Computed values

SrAg2Ga [R-3m, No. 166], ε_[1-100] = -0.8%, uniaxial by SevenNet-0 (machine-learned potential) → mean atomic volume 25 Å³/atom
Lu2BiPO6 [R3m, No. 160] by rev-vdW-DF2 (remark: doubtful: it includes the strain energy of another functional's geometry) → heat of formation -2.6 eV atom⁻¹
WNb3C4 [P-6m2, No. 187] by r2SCAN meta-GGA → mean atomic volume 11 Å³/atom
Hf5S3Se5Te2 [P3m1] by SCAN (remark: doubtful: it includes the strain energy of another functional's geometry) → heat of formation -1.4 eV atom⁻¹
BaMg2Au2 [I4/mmm] by HSE12s → D(E) averaged from about 0.2 eV below to about 0.2 eV above E_F 0.424 states/eV per atom, VRH shear modulus G 19.35 GPa, E_VRH 50.70 GPa, C11 66.17 GPa, C12 34.25 GPa, C13 33.39 GPa
CaGeP2O8 [C2/m, No. 12], lattice parameters set to SrGeP2O8 values by SCAN+rVV10 → calculated smallest valence-to-conduction band gap at the same k-point 4.979 eV
Fr3YF6 [I4/m, No. 87] by r2SCAN meta-GGA (remark: without LO-TO splitting) → top zone-centre optical mode 461 cm-1
ordered Zr2As0.5P0.5 [Imma, No. 74] by r2SCAN meta-GGA → mean atomic volume 19 Å³/atom
MgCu2SiS4 [Pmn21], +1.5% biaxial strain in the (001) plane by r2SCAN meta-GGA → energy relative to the unstrained structure 3.787 meV/atom, mean in-plane normal stress in the tension-positive convention 2.142 GPa
Ba3MgO [Pm-3m, No. 221] by DFT (PBEsol) → mean atomic volume 33 Å³/atom
Ga3Al2P2N3 [R3m, No. 160] by PET-MAD-S 1.6 (machine-learned potential) → lowest zone-centre optic mode frequency (negative when imaginary) 67.82 cm-1
EuGe2-type BaSi2, biaxial ε_∥ = -1.5%, (11-20) plane by DFT-LDA (remark: doubtful) → Fermi velocity averaged over the Fermi surface 5.801 10⁵ m/s, bulk resistivity × MFP, directional mean 22.59 10⁻¹⁶ Ω m²
MgZnSi2As4 [Pc, No. 7] by r2SCAN meta-GGA → ε_∞ (isotropic average) 9.675, isotropically averaged refractive index n(λ → ∞) 3.111
MoP [P6_3/mmc, No. 194] by DFT-LDA → D(E) averaged from about 0.2 eV below to about 0.2 eV above E_F 0.419 states/eV per atom, Fermi velocity averaged over the Fermi surface 6.039 10⁵ m/s, energy per atom referenced to the WC-type structure 57.51 meV/atom
LaGaO3 [P63/mmc] by DFT (PBEsol) → static dielectric constant ε_0 32 [experimental value: LaGaO3 (Pnma): static permittivity 25 (single crystal)]
BaPt2Ni [R-3m, No. 166], lattice parameters set to BaIr2Ni values by DFT-LDA → D(E) averaged from about 0.2 eV below to about 0.2 eV above E_F 0.766 states/eV per atom, Fermi velocity averaged over the Fermi surface 4.484 10⁵ m/s
HfTaAl [Ima2, No. 46] by r2SCAN+D3(BJ)-ATM+SOC → D(E) averaged from about 0.2 eV below to about 0.2 eV above E_F 0.419 states/eV per atom
K3RbZnAs2 [R3m] by MN15-L → directional harmonic mean hole mass ⟨1/m_h*⟩⁻¹ 2.037 mₑ
WNbC2 [Amm2] by HSE06 hybrid DFT (remark: doubtful: it includes the strain energy of another functional's geometry) → heat of formation -0.2 eV atom⁻¹
Cd4MgBeSe5Te [Cm, No. 8] by r2SCAN meta-GGA → heat of formation -0.8 eV atom⁻¹
Y2Cu2TeS3 [Cm, No. 8] by DFT (PBEsol) → directional harmonic mean hole mass ⟨1/m_h*⟩⁻¹ 0.247 mₑ, VRH shear modulus G 34.36 GPa, E_VRH 89.39 GPa, ω_max(Γ) of the simulation cell 312.2 cm-1, excess enthalpy over a mechanical mixture of P3m1 YCuS2 and P3m1 YCuTe2 62.99 meV/atom, VRH Poisson's ratio 0.301
Y2PdSn3 [Cm], on the lattice of Ca2PdSn3 by DFT (PBEsol) → polarization-averaged intraband plasma energy 2.918 eV, bulk resistivity × MFP, directional mean 23.33 10⁻¹⁶ Ω m²
ZrNi2Cu3 [P6/mmm, No. 191] by DFT-LDA → heat of formation -0.2 eV atom⁻¹
La2GaNiB2N2 [P-4m2, No. 115] by HISS+SOC → D(E) averaged from about 0.2 eV below to about 0.2 eV above E_F 0.237 states/eV per atom
ErPtP [F-43m] by PET-OMat-S (machine-learned potential) → heat of formation -1.1 eV atom⁻¹
ZnCdSi2Ge2O10 [C2, No. 5] by DFT (PBEsol) → mean atomic volume 11 Å³/atom
La2AgIn3 [P3m1, No. 156], at p = 1.5 GPa by HSE06 hybrid DFT → calculated E_gap 0.0 eV
Ta4CP2N [P-3m1, No. 164] by PET-OMat-S (machine-learned potential) → lowest zone-centre optic mode frequency (negative when imaginary) 83.04 cm-1
Cd2Hg3S3Se2 [Imm2, No. 44] by r2SCAN meta-GGA → lowest zone-centre optic mode frequency (negative when imaginary) 18.80 cm-1
Cu2CdSnTe4 [I-42m], +1.5% uniaxial strain along [100] by r2SCAN meta-GGA (remark: without LO-TO splitting) → top zone-centre optical mode 186 cm-1 [experimental value: unstrained Cu2CdSnTe4 (I-42m): highest zone-centre phonon 196 cm⁻¹ (powder, Raman)]
Sr3Zn3BiAs2H3 [R3, No. 146] by HSE06 hybrid DFT (remark: without LO-TO splitting) → top zone-centre optical mode 1224 cm-1
MgCd2HgSeTe3 [Cm, No. 8] by HISS+SOC → calculated E_gap 1.3 eV